CaMgMn2Bi4 [Pmm2] by PET-OMat-S (machine-learned potential) => volume 26 Å³ per atom
TaMo5N6 [C2/m], -2.4% [010] uniaxial strain by PET-MAD-S 1.6 (machine-learned potential) => volume 10 Å³ per atom
ZrTa2N3 [C2/m], under 2.5 GPa by GGA-PBE => volume 11 Å³ per atom
wurtzite BP by GGA-PBE => volume 12 Å³ per atom [observed: BP (F-43m): volume 11.77 Å³/atom (diffraction)]
MgEu [Pm-3m], -1% [001] uniaxial strain by GGA-PBE => volume 32 Å³ per atom
TiSnSi2O8 [C2] by MACE-MPA-0+D3(BJ) (machine-learned potential) (remark: doubtful: the cells may differ in a second way, such as a distortion that only some of them made, so their differences needn't come from the stated change) => volume 18 Å³ per atom
HfTiB4 [P6/mmm], +1.2% [0001] uniaxial strain by WC => volume 9 Å³ per atom
AuCu3-type YSn3 [Pm-3m] by CHGNet 0.3.0 (machine-learned potential) => volume 26 Å³ per atom
Na5AgF6 [P2/m], +2.4% [100] uniaxial strain by PET-MAD-S 1.6 (machine-learned potential) => volume 13 Å³ per atom
LaLuAl2O6 [I-42m] by GGA-PBE => volume 11 Å³ per atom
ScPb2TaS6 [Fm-3m] by r2SCAN meta-GGA => volume 23 Å³ per atom
TiMo2SiC4 [P3m1], P3m1 chemical order, 10% hetero-pairs by GGA-PBEsol => volume 12 Å³ per atom